Simulation summary

Ga2InN6Sc3 in Amm2, orthorhombic was studied in HSE06, where its computed E_g^dir equals 1.429 eV.

Within M06-2X, β-Br3CsSn (-1.5% biaxial strain in the (001) plane) is found to have a computed E_g^dir of 3.448 eV.

Within HSE06, a nanosheet of ordered GeSe0.5Te0.5 is found to have a computed E_g^dir of 1.327 eV.

Within PBEsol, ordered MgSi0.25Ge0.75P0.5As1.5 in P1, triclinic (+1.5% uniaxial strain along [001], other dimensions held) is found to have a computed E_g^dir of 0.996 eV.

Cl4Sb4Se3Te in P3m1, trigonal (-0.8% biaxial strain in the (0001) plane) was studied in BEEF-vdW, where its computed E_g^dir equals 1.257 eV.

Within r²SCAN+D3(BJ), C4H4GaI3N2 in P-1 is found to have a computed E_g^dir of 2.538 eV.

Experiment gives Ar (Fm-3m) a band gap of 14.2 eV (exciton series limit in absorption and reflection). hcp Ar in P63/mmc, hexagonal was studied in HSEsol, where its computed E_g^dir equals 10.19 eV.

AlAsO4 in C2221, orthorhombic (-3% biaxial strain in the (001) plane, other dimensions held) was studied in HSEsol, where its computed E_g^dir equals 6.161 eV.

AgC4CuN6 in Amm2, orthorhombic was studied in HSE06, where its computed E_g^dir equals 3.628 eV.

Within GW (G0W0@r²SCAN), CaTi2O4-type Al2MgO4 is found to have a computed E_g^dir of 8.216 eV.

Within MN12-SX, ordered Mg0.5Zn0.5MoN2 in P-3m1, trigonal is found to have a computed E_g^dir of 2.551 eV.

C10H14O4Pt in P-1, triclinic (-0.5% biaxial strain in the (001) plane) was studied in GLLB-SC, where its computed E_g^dir equals 3.963 eV.

Within OFR2, Al8AsN4P3 in Cm, monoclinic (+2.25% uniaxial strain along [010], other dimensions held) is found to have a computed E_g^dir of 0.176 eV.

As measured, Al2CaS4 (Fddd) has a band gap of 4.83 eV (single crystal, 13 K, optical absorption). Within mBEEF, Al2CaS4 in I4/m, tetragonal is found to have a computed E_g^dir of 4.400 eV.

Pb5Se6Zn in C2/m, monoclinic (+1% uniaxial strain along [001]) was studied in evGW0@PBEsol, where its computed E_g^dir equals 0.910 eV.

Within HSE06, ordered Hf0.75Ti0.25O2 in P-4m2, tetragonal is found to have a computed E_g^dir of 3.811 eV.

Within HSE06+D3, C16H8Br2P2O2 in P21/c, monoclinic (remark: doubtful: the cells may differ in a second way, such as a distortion that only some of them made, so their differences needn't come from the stated change) is found to have a computed E_g^dir of 1.547 eV.

Within HSE12, In4Al3Sb4As3 in Imm2 (on the lattice of Ga4Al3Sb4As3) is found to have a computed E_g^dir of 1.550 eV.

Cs3K3Sb2 in R-3m was studied in HSE06, where its computed E_g^dir equals 0.166 eV.

Al3As4In4P3 in R3m, rhombohedral (at 1.5 GPa) was studied in LDA, where its computed E_g^dir equals 0.553 eV.

Within HSE06, Cs2I6Te in Fm-3m, cubic is found to have a computed E_g^dir of 2.342 eV, a shear modulus (VRH average) of 4.09 GPa, a Hill Young's modulus E_H of 10.41 GPa, an elastic stiffness constant C11 of 11.72 GPa, an elastic stiffness constant C12 of 5.55 GPa and an elastic stiffness constant C44 of 4.95 GPa.

γ-H4IN was studied in rev-vdW-DF2, where its computed E_g^dir equals 3.601 eV.

F6InSb in R-3, rhombohedral was studied in HSE06@PBE, where its computed E_g^dir equals 4.721 eV.

C5H10N2O6 in P21, monoclinic (at 6 GPa) was studied in HSE06+D3(BJ), where its computed E_g^dir equals 6.543 eV.

AsCl3 in R-3, rhombohedral (at 2 GPa) was studied in GW (G0W0@PBE), where its computed E_g^dir equals 5.693 eV.

C8H4N2 in P21/c, monoclinic was studied in evGW@r²SCAN, where its computed E_g^dir equals 6.549 eV.

Within DSH, Li2HgGeS2Se2 in Fmm2 (-2% biaxial strain in the (001) plane) is found to have a computed E_g^dir of 2.813 eV.

Within HSE06+D3(BJ), C2F6Hg2O6S2 in P-1, triclinic is found to have a computed E_g^dir of 5.066 eV.

As measured, unstrained CSi (3C, F-43m) has a smallest direct gap of 6.0 eV (298 K). 36H-CSi in P3m1, trigonal (+6.75% shear strain between [0001] and [11-20]) was studied in DD-RSH-CAM, where its computed E_g^dir equals 3.833 eV.

Within rVV10, BF15O3Te3 in P63/m, hexagonal (-1.5% biaxial strain in the (0001) plane) is found to have a computed E_g^dir of 3.439 eV.

Within PBEsol, AuBiTe in C2/c, monoclinic (+2.4% biaxial strain in the (001) plane) is found to have a computed E_g^dir of 0.417 eV.

Within r2SCAN, K4Ag3AuZr2S8 in C2 (-0.8% uniaxial strain along [001]) is found to have a computed E_g^dir of 2.063 eV.